First-principles data

GGA-PBE gives ReMoO6 (Cmmm, No. 65) an atomic volume of 15.0 A^3/atom.

As measured, VN (Fm-3m) has a volume of 8.82 Å³/atom (293 K, diffraction). PET-OMat-S (machine-learned potential) gives VN (P63/mmc, No. 194) an atomic volume of 8.6 A^3/atom.

PET-OMat-S+D3(BJ) (machine-learned potential) predicts that ordered Ga0.75Al0.25As (Fmm2, No. 42) has an atomic volume of 22.9 A^3/atom.

GGA-PBEsol predicts that Ruddlesden-Popper Sr2ZrO4 (+0.5% axial strain in the [110] direction) has an atomic volume of 15.2 A^3/atom.

PET-MAD-S 1.6 (machine-learned potential) gives Ti3W3Al2C4 (P-3m1) an atomic volume of 12.4 A^3/atom.

PBE+D3(BJ) gives HfSSe (P2/m) an atomic volume of 23.0 A^3/atom.

SevenNet-l3i5 (machine-learned potential) gives InB3N4 (P3m1, No. 156) an atomic volume of 8.0 A^3/atom.

GGA-PBEsol predicts that ordered Ga1.5Al0.5O3 (R3, No. 146) has an atomic volume of 9.4 A^3/atom.

GGA-PBEsol predicts that Ni3Au3Sn2 (Pm, No. 6) (-0.5% isotropic strain within the (001) plane) has an atomic volume of 15.4 A^3/atom.

AM05 predicts that ordered Si0.5Ge0.5 (P1, No. 1) (under 2.5 GPa) has an atomic volume of 18.7 A^3/atom.

GGA-PBEsol predicts that Cu6SeS5 (Cm, No. 8) has an atomic volume of 16.7 A^3/atom.

As measured, unstrained LuNi2 (Fd-3m) has a volume of 14.69 Å³/atom (diffraction). GGA-PBE gives LuNi2 Laves phase (+0.8% axial strain in the [001] direction) an atomic volume of 14.8 A^3/atom.

GGA-PBEsol gives Hg4Cr2As3I3 (Pm) (spins ferromagnetic) an atomic volume of 30.1 A^3/atom.

GGA-PBE predicts that SmScNi2Pb (P42/mnm) has an atomic volume of 19.6 A^3/atom.

Measurements on SrO (Fm-3m) find a volume of 17.18 Å³/atom (diffraction). PET-OMAD-S (machine-learned potential) predicts that rock-salt SrO (Fm-3m) has an atomic volume of 16.8 A^3/atom.

GGA-PBE predicts that Ni3Zn2Al (P4/mmm, No. 123) has an atomic volume of 12.1 A^3/atom.

optB88-vdW gives RuCo2NiSi8 (Cm, No. 8) (under 12 GPa) an atomic volume of 12.8 A^3/atom.

LDA gives Cd3Sc2SiO8 (Cm, No. 8) an atomic volume of 12.3 A^3/atom.

rev-vdW-DF2 predicts that ScGe2SbTe5 (P3m1) (-1% biaxial strain in the (0001) plane) has an atomic volume of 28.8 A^3/atom.

In experiments on Sn (Fd-3m) at ambient pressure, the volume is 34.19 Å³/atom (diffraction). GGA-PBEsol predicts that alpha-Sn (Fd-3m, No. 227) (under 6 GPa) has an atomic volume of 31.3 A^3/atom.

GGA-PBEsol gives Sr2GeVO6 (P-3m1, No. 164) an atomic volume of 12.5 A^3/atom.

LDA gives ordered Ga1.5Al0.5BN3 (Cm, No. 8) (under 2.5 GPa) an atomic volume of 11.2 A^3/atom.

GGA-PBE gives VFe6Ge6 (P6/mmm, No. 191) an atomic volume of 13.4 A^3/atom.

LDA gives Mg2SnPI3 (P4/mmm, No. 123) an atomic volume of 28.3 A^3/atom.

In experiments on CsSnI3 (Pnma), the volume is 43.59 Å³/atom (300 K, diffraction). WC predicts that B-alpha CsSnI3 has an atomic volume of 46.9 A^3/atom.

LDA predicts that Cu3S4 (Fd-3m, No. 227) has an atomic volume of 15.8 A^3/atom.

Measurements on Sb2WO6 (P-1) find a volume of 14.04 Å³/atom (295 K, diffraction). PET-OMat-S (machine-learned potential) gives Sb2WO6 (Aea2, No. 41) (remark: doubtful: it relaxed to a cell whose proportions differ from the given one's by over 8%) an atomic volume of 14.5 A^3/atom.

Experimentally, unstrained SiO2 (P6222) has a volume of 13.23 Å³/atom (diffraction). rigid-ion Morse (force field) gives SiO2 (P6222, No. 180) (+1% isotropic strain within the (10-10) plane) an atomic volume of 14.0 A^3/atom.

GGA-PBEsol predicts that TiNbCrN3 (P-3m1, No. 164) (P-3m1 configuration, 0% heteroatomic pairs) has an atomic volume of 9.4 A^3/atom.

AM05 gives ordered KCl0.5Br0.5 (R-3m, No. 166) (-0.5% isotropic strain within the (0001) plane) an atomic volume of 34.2 A^3/atom.

GGA-PBEsol predicts that MgCdCu4Si2Se8 (Pm) has an atomic volume of 21.8 A^3/atom.

In the lab, HfPtSi (Pnma) shows a volume of 15.91 Å³/atom (diffraction). GGA-PBE predicts that HfPtSi (Pnma, No. 62) has an atomic volume of 16.3 A^3/atom.